{"formula": "Ba2CaGaO", "sg": "P4/mmm, #123", "xc": "SevenNet-l3i5 (machine-learned potential)", "atomic volume [Å³/atom]": 30.1}
{"formula": "TaRuFeZn", "sg": "F-43m, #216", "xc": "SevenNet-l3i5 (machine-learned potential)", "polycrystalline longitudinal elastic wave velocity vl [km s⁻¹]": 4.931, "transverse sound velocity vt of the polycrystalline aggregate [km s⁻¹]": 1.931, "Debye temperature ΘD from the average sound velocity [K]": 270.1}
{"formula": "RbN3", "sg": "P4/mmm, #123", "experiment": "RbN3 (I4/mcm): formation enthalpy = -0.29 kJ/mol", "xc": "r²SCAN", "remark": "doubtful", "E_f [eV per atom]": -0.21}
{"formula": "MgLaPt2P2", "sg": "P-3m1, #164", "xc": "vdW-DF-C09", "electronic DOS in a window of about ±0.2 eV centered on the Fermi energy [states/eV per atom]": 0.330}
{"formula": "BiSb3Te4Br4", "sg": "Cm, #8", "xc": "MACE-MPA-0+D3(BJ) (machine-learned potential)", "E_f [eV per atom]": -0.51}
{"formula": "ordered Mn2Ga0.5Al0.5", "sg": "Cmmm, #65", "case": "(001) biaxial strain, ε = -3.6%", "xc": "PBEsol", "electronic DOS in a window of about ±0.2 eV centered on the Fermi energy [states/eV per atom]": 0.903, "strain-induced change in total energy [meV per atom]": 46.45, "mean in-plane normal stress in the tension-positive convention [GPa]": -19.98}
{"formula": "SrSn2Se3", "sg": "P-3m1", "xc": "r²SCAN", "atomic volume [Å³/atom]": 28.9}
{"formula": "B19 TiAu", "sg": "Pmma, #51", "experiment": "TiAu (Pm-3m): volume = 17.23 Å³/atom (diffraction)", "xc": "MS-PBEl", "atomic volume [Å³/atom]": 16.7}
{"formula": "SrCaAu2Zn", "sg": "Imm2", "case": "+1% uniaxial strain along [001]", "xc": "HSE06", "softest optical mode frequency at q = 0 (negative if unstable) [cm^-1]": 54.71}
{"formula": "RbLi5O6", "sg": "Imm2, #44", "xc": "vdW-DF2", "remark": "doubtful", "electron band mass [m_e]": 1.05}
{"formula": "ZrAuAl", "sg": "F-43m, #216", "case": "under biaxial strain of +2% in the (001) plane, other dimensions fixed", "xc": "r²SCAN", "strain-induced change in total energy [meV per atom]": 14.19, "mean in-plane normal stress in the tension-positive convention [GPa]": 5.234}
{"formula": "ZrLiAg", "sg": "P4/nmm, #129", "xc": "PBEsol", "remark": "without LO-TO splitting", "highest phonon wavenumber at q = 0 (without LO–TO splitting) [cm^-1]": 360}